Task: estimate the HSE result for orthorhombic InTaO4 (Cmcm) (-2.4% biaxial strain in the (001) plane).
Answer: calculated smallest direct gap 5.038 eV, hole mass (harmonic mean over directions) 1.369 m_e, energy relative to the unstrained cell 9.432 meV/atom and mean in-plane stress, positive in tension -4.159 GPa

Q: What does GGA-PBEsol give for orthorhombic CaPb2Zr3O9 (Cmmm) (at 4.5 GPa)?
A: The calculated smallest direct gap is 3.053 eV.

In experiments on AlN (F-43m), the smallest direct gap is 5.93 eV (film, spectroscopic ellipsometry).
Q: What does HSE give for rock-salt AlN (-1% uniaxial strain along [110])?
A: The calculated smallest direct gap is 7.415 eV, the hole mass (harmonic mean over directions) is 0.570 m_e, the energy relative to the unstrained cell is 1.582 meV/atom and the uniaxial stress, positive in tension is -6.069 GPa.

Task: estimate the HSE result for Sc3Ga2N5 (I-4m2) (-3.6% biaxial strain in the (001) plane, other dimensions held).
Answer: calculated smallest direct gap 3.044 eV

As measured, HgS (P3221) at ambient pressure has a band gap of 2.0 eV.
Task: estimate the DD-r2SCANH result for cinnabar (HgS) (P3221) (at 2 GPa).
Answer: calculated smallest direct gap 2.164 eV

Q: What does HSE give for cubic perovskite AgTaO3?
A: The calculated smallest direct gap is 3.685 eV, the hole mass (harmonic mean over directions) is 1.508 m_e, the shear modulus (Hill average) is 105.8 GPa, the Young's modulus (Hill average) is 275.0 GPa, the elastic constant C11 is 468.7 GPa and the elastic constant C12 is 107.8 GPa.

As measured, Nb2O5 (orthorhombic, Pbam) has a band gap of 3.5 eV.
Q: What does LAK give for R-Nb2O5 (C2/m)?
A: The calculated smallest direct gap is 3.479 eV.

Task: estimate the GGA-PBEsol result for monoclinic CsO2I (C2/c).
Answer: calculated smallest direct gap 1.545 eV

Task: estimate the GLLB-SC result for orthorhombic Si2CN4 (Aea2) (-3% biaxial strain in the (010) plane).
Answer: calculated smallest direct gap 7.180 eV

Task: estimate the HSE result for Hg2Cd5S4Se3 (R3m).
Answer: calculated smallest direct gap 0.883 eV

Task: estimate the MS2 result for Sr2Sc2O5 (P4/mmm).
Answer: calculated smallest direct gap 2.200 eV

Q: What does r2SCAN+D3(BJ)-ATM give for C10H4Cl2N4Se4 (P21/c)?
A: The calculated smallest direct gap is 1.433 eV.

Q: What does HSE give for rhombohedral Ag4CuCl5 (R3m)?
A: The calculated smallest direct gap is 2.059 eV.

Task: estimate the DD-RSH-CAM result for Ga3Se2S (P3m1) (+1.5% biaxial strain in the (0001) plane, other dimensions held).
Answer: calculated smallest direct gap 1.855 eV

As measured, SiO2 (P42/mnm) has an optical gap of 8.75 eV (single crystal, 290 K, optical absorption threshold).
Q: What does BEEF-vdW give for alpha-cristobalite SiO2 (P41212)?
A: The calculated smallest direct gap is 5.600 eV.

Task: estimate the HSE result for Ca2HgO3 (Immm).
Answer: calculated smallest direct gap 2.680 eV